Calculated properties

| Crystal | Space group | experimental value | Functional | Mean atomic volume [Å^3/atom] |
|---|---|---|---|---|
| Sr3CaSc3In4GaO16 | Pm | - | r2SCAN | 12.5 |
| Cu4B9Se9 | P-1 | - | r2SCANh | 20.6 |
| TaNiAl | F-43m | - | r2SCAN | 15.8 |
| CsCN3 | P-1 | - | HSE06 | 22.9 |
| CsLiBe2I6 | P1 | - | r2SCAN+rVV10 | 35.3 |
| Mg3AlN3 | R3m | - | r2SCAN | 11.8 |
| Ti2Ta3Ge3 | P6_3/mcm | - | r2SCAN | 16.1 |
| YAu2Si2 | P4/nmm | - | r2SCAN | 18.6 |
| WRuP | Pnma | - | r2SCAN | 13.4 |
| BiTaSe2 | P-6m2 | - | r2SCAN+rVV10 | 23.9 |
| antifluorite dicopper telluride | - | - | r2SCAN | 19.1 |
| B2 ScRh | Pm-3m | volume = 16.45 Å³/atom (diffraction) | r2SCAN | 16.5 |
| Ni3In2Sb | P6/mmm | - | r2SCAN | 17.0 |
| Th11Fe12C18 | I-43m | - | r2SCAN | 14.2 |
| SnSbAs | P4/nmm | - | r2SCAN+rVV10 | 25.4 |
| Hf2Ti2N5 | Cmcm | - | r2SCAN | 10.8 |
| Bi2Hg3O6 | R-3c | - | r2SCAN+rVV10 | 20.5 |
| Cd2Ge2As3P | C2 | - | r2SCAN+rVV10 | 24.2 |
| Ti4O6NF | Cm | - | r2SCAN+U | 10.8 |
| Li6GeSbS2 | I4/mmm | - | vdW-DF3-opt2 | 16.9 |
| LuBiCl6 | R3 | - | PBEsol | 32.6 |
| olivine-type Mg2SnSe4 | - | - | r2SCAN+rVV10 | 25.0 |
| V3ZnB8 | P6/mmm | - | r2SCAN | 8.2 |
| YAl3O6 | Cmcm | - | r2SCAN | 10.9 |